[MACE-MPA-0 (machine-learned potential)] hexagonal WB2 (#191), at the lattice parameters of MgB2: lowest zone-centre optic mode frequency (negative when imaginary) = 125.4 cm-1
[rigid-ion Morse (force field)] anatase-type ZrO2, [001] axis strained uniaxially by -1%: E_strain = 0.808 meV/atom, uniaxial stress σ (positive in tension) = -1.819 GPa
[revTPSS] trigonal ordered Ga0.75Al0.25N (#156), [0001] axis strained uniaxially by -1.5%: computed bandgap = 2.13 eV [measured: Ga0.75Al0.25N (alloy, P63mc): band gap = 3.95 eV (film, 106 nm, 300 K, spectroscopic ellipsometry)]
[PET-OMat-S (machine-learned potential)] tetragonal CuBiOTe (#129), biaxial ε_∥ = +0.5%, (001) plane: E_strain = 0.386 meV/atom, average in-plane stress (σ_xx + σ_yy)/2 (tensile > 0) = 0.615 GPa
[DFT-PBEsol] ZrNCl, sheet, -2.4% biaxial strain in its plane: E_strain = 16.14 meV/atom, average in-plane stress (tensile positive) = -4.513 N/m
[PET-OMat-S (machine-learned potential)] rhombohedral PbZn3Se2Te2 (#160): volume = 31.9 Å³ per atom
[revPBE] zinc-blende InP (F-43m), +3.6% shear strain between [110] and [001]: lowest zone-centre optic mode frequency (negative when imaginary) = 272.6 cm-1
[DFT-r2SCAN] monoclinic ordered Cd0.5Zn0.5Te (#8): unit-cell parameter a = 16.57 Å, lattice parameter b = 4.458 Å, lattice constant c = 7.767 Å, mass density = 5.651 g/cc, mean nearest-neighbor separation = 2.700 Å, lattice angle β of the conventional cell = 117.5 °
[DFT-PBEsol] AlCu (P-6m2), -2% uniaxial strain along [1-100]: volume = 13.2 Å³ per atom [measured: unstrained AlCu (C2/m): volume = 14.03 Å³/atom (diffraction)]
[PW91] AlSbO4 (P3121), at 6 GPa: computed bandgap = 2.48 eV
[DFT-PBE] trigonal Cr5Te8 (#164): unit-cell parameter a = 7.892 Å, lattice constant c = 6.174 Å, mass density = 6.387 g/cc, mean nearest-neighbor separation = 2.736 Å, shortest Cr–neighbor distance in the first coordination shell = 2.720 Å, first-shell Cr bond distance (max.) = 3.087 Å
[DFT-PBE] trigonal MgCuZnO3 (#156), at the lattice parameters of MgCdZnO3: net spin moment = 0.15 μB per atom
[DFT-PBE] trigonal ordered Hg0.5Zn0.5O (#156): formation energy = -0.76 eV/atom
[PBEsol+U] Pb4SSe3 (P-6m2): computed minimum direct band gap = 1.079 eV
[DFT (LDA)] orthorhombic CaZrO3 (#62): conduction-band effective mass = 0.83 m0
[DFT-PBEsol] BaPd2P2 (P4/mmm): formation energy = -0.83 eV/atom
[TPSS] hexagonal MoP (#194), starting from the NiAs-type structure (remark: doubtful: it includes the strain energy of another functional's geometry): total-energy difference E − E_P63/mmc = 30.64 meV/atom
[revPBE] RbLiTa2O6 (Amm2), -1% biaxial strain in the (001) plane: computed minimum direct band gap = 3.047 eV
[r2SCAN+rVV10] rhombohedral GeSi2C2 (#160): DOS within ~0.2 eV of E_F = 0.209 states/eV per atom
[DFT-HSE06] rhombohedral NiBr2 (#166): net spin moment = 0.67 μB per atom
[DFT-PBE] Ti2ZnSn (Pmmm): B_0 = 106 GPa
[RPBE] NbSe2, sheet: electron work function = 5.44 eV
[MACE-MPA-0 (machine-learned potential)] orthorhombic BaZrNi8Sn2 (#65), [100] axis strained uniaxially by -1.5%: volume = 15.7 Å³ per atom
[DFT-PBEsol] orthorhombic ordered Sc0.5Al0.5N (#33), biaxial ε_∥ = -2.25%, (100) plane (remark: doubtful): lattice constant c = 4.681 Å